- monoclinic As2Ga6P3Sb (Cm, no. 8), +2% biaxial strain in the (010) plane, other dimensions held: BLYP+D3 strain energy per atom 8.781 meV/atom, mean biaxial stress (tension positive) 2.822 GPa
- orthorhombic MgO4SiZn (Imma, no. 74): rigid-ion Morse (force field) (remark: without LO-TO splitting) highest Γ-point phonon frequency 900 cm-1
- monoclinic AlGaSe3 (C2/m, no. 12): DFT (PBE) (remark: doubtful) density of states N(E) averaged over approximately EF ± 0.2 eV 0.123 states/eV per atom
- cubic CCd2 (Fm-3m, no. 225): DFT (PBEsol) atomic volume 16.2 A^3/atom
- rhombohedral CdHgSSe (R3m, no. 160): LAK atomic volume 29.0 A^3/atom
- MoO3-II (P21/m, no. 11): r2SCAN meta-GGA (remark: doubtful: it includes the strain energy of another functional's geometry) E − E(Cmcm) -20.17 meV/atom
- orthorhombic LaO3V, -0.5% biaxial strain in the (001) plane: DFT (PBE) d_max from O to its first coordination shell 2.014 Å, out-of-plane strain ε⊥ for the (001) orientation 0.474 %
- rhombohedral Fe6Ga4Li (R-3m, no. 166), -4.5% biaxial strain in the (0001) plane: DFT (PBEsol) net magnetization 0.99 Bohr magnetons per atom
- YSc2Al2N5 (R3m): DFT (PBE) atomic volume 10.9 A^3/atom
- LiBiSe2 (P4mm): PET-OMAD-S+D3(BJ) (machine-learned potential) atomic volume 23.1 A^3/atom
- trigonal AlCuNi (P3m1, no. 156): MACE-MPA-0 (machine-learned potential) Voigt–Reuss–Hill shear modulus 48.40 GPa, E_Hill 129.3 GPa, C11 197.8 GPa, C12 89.93 GPa, C13 86.65 GPa, C33 264.6 GPa
- stannite Cu2MnS4Sn, -0.75% biaxial strain in the (100) plane: PET-OMat-S (machine-learned potential) atomic volume 20.5 A^3/atom
- Pb3C2Ge (P3m1): PET-OMat-S (machine-learned potential) C44 18.26 GPa, ν (Hill average) 0.344, polycrystalline longitudinal sound velocity 3.029 km s⁻¹, speed of sound (shear waves, polycrystal) 1.477 km s⁻¹, Debye temperature from elastic wave velocities 172.4 K
- rhombohedral CdMgS6Zn4 (R3m, no. 160), +1% biaxial strain in the (11-20) plane: DFT-LDA lattice parameter c 57.41 Å, density ρ 4.038 g cm⁻³, mean distance to the closest neighbouring atom 2.329 Å, d_min(S–first shell) 2.299 Å, d_max from S to its first coordination shell 2.497 Å, out-of-plane strain ε⊥ for the (11-20) orientation -0.912 %
- tetragonal Fe (I4/mmm, no. 139), -2.4% biaxial strain in the (110) plane: DFT (PBEsol) atomic volume 10.1 A^3/atom; vs observed: unstrained Fe (Im-3m): volume 11.84 Å³/atom (diffraction)
- C15 TaV2, +2.4% biaxial strain in the (001) plane: PET-OMAD-S (machine-learned potential) frequency of the lowest Γ-point optical mode (negative values denote imaginary frequencies) 132.6 cm-1
- α-quartz O2Si (P3121, no. 152): DFT (PBEsol) calculated band gap 5.45 eV; vs observed: band gap 9.0 eV (quartz, approximate)
- monoclinic HfO6SnSr2 (C2/m, no. 12), at 3 GPa: optB88-vdW calculated band gap 4.08 eV
- Ga3AlO6 (Cm): HSE06@PBE calculated minimum direct energy gap 4.525 eV; vs observed: Al0.5Ga1.5O3 (alloy, monoclinic beta, C2/m): band gap 5.15 eV (film, XPS energy loss onset)
- cubic Ge4Pb3Si (P-43m, no. 215): DFT (PBE) frequency of the lowest Γ-point optical mode (negative values denote imaginary frequencies) 28.52 cm-1
- rhombohedral Co3IrSi4 (R3, no. 146): GFN1-xTB (tight binding) Voigt–Reuss–Hill shear modulus 61.95 GPa, E_Hill 165.8 GPa, C11 258.6 GPa, C12 136.1 GPa, C13 130.5 GPa, C33 231.8 GPa
- orthorhombic CuGe3Te4 (Cmmm, no. 65): MACE-MPA-0 (machine-learned potential) atomic volume 25.5 A^3/atom
- rhombohedral H2MoO6Sn (R-3, no. 148): DFT (PBE) unit-cell parameter a 4.686 Å, lattice parameter c 14.30 Å, density ρ 5.729 g cm⁻³, mean distance to the closest neighbouring atom 1.563 Å
- LaAgTi2O6 (P4/mmm): MACE-MPA-0 (machine-learned potential) C44 72.00 GPa, ν (Hill average) 0.313, polycrystalline longitudinal sound velocity 7.087 km s⁻¹, speed of sound (shear waves, polycrystal) 3.695 km s⁻¹, Debye temperature from elastic wave velocities 536.7 K